PBEsol gives the (001) surface of CoNiGeSi in P21/m (5.8 Å film) a work function of 4.5 eV.
rev-vdW-DF2 gives substitutional bismuth on the tellurium site in WHfSe2Te2 in P-6m2, #187 (1/8 substitution) (remark: doubtful: it includes the strain energy of another functional's geometry) a substitution energy E_sub of 1.2 eV.
HSE06 gives PdSeS(010) surface in Pca21, #29 (film thickness 17.6 Å) a CBM depth below vacuum of 4.3 eV.
LDA predicts that a neutral vacancy on the nickel sublattice in breithauptite (nickel antimonide) in P63/mmc, #194 (supercell size: 48 atoms) has a mean density of states in a window of roughly ±0.4 eV centred on EF of 0.607 states/eV per atom.
PBEsol predicts that substitutional germanium on the indium site in ordered Sc0.75In0.25N in I4/mmm, #139 (1/4 substitution) has a substitution energy E_sub of 0.5 eV.
PBE gives a neutral germanium-on-antimony antisite (next to 6 Te) in a sheet of GeSb2Se2Te2 (supercell size: 28 atoms) a theoretical width of the largest electronic gap close to EF of 0.641 eV and a theoretical occupied-unoccupied gap of 0.000 eV.
r2SCAN+rVV10 predicts that the (010) surface of TiSi in Cmmm (10.3 Å film) (remark: doubtful: it includes the strain energy of another functional's geometry) has a surface formation energy of 1.4 J/m2.
PBE predicts that PbSiGe2(010) surface in Cm, #8 (film thickness 8.4 Å) has a work function of 4.6 eV.
PBEsol predicts that a neutral H interstitial in MgV2O6 in C2/m (27-atom cell) (remark: doubtful) has a maximum site-projected spin moment of 0.565 μB.
PBE gives a neutral vacancy on the selenium sublattice (next to 4 Mg) in Mg2Cd2Se3Te in P3m1, #156 (supercell size: 32 atoms) a mean radial shift ⟨Δr⟩ of the defect's first neighbours (negative if inward) of -0.174 angstrom and a maximum atomic displacement in the host lattice of 0.538 angstrom.
PBEsol gives purple plague (AuAl2) a mean atomic volume of 18 Å3/atom. When it is measured, the volume is 18.00 Å³/atom (diffraction).
LDA gives AuCu2AsSeS3 in Cm, #8 (remark: doubtful: it includes the strain energy of another functional's geometry) a formation enthalpy of -0.1 eV/atom.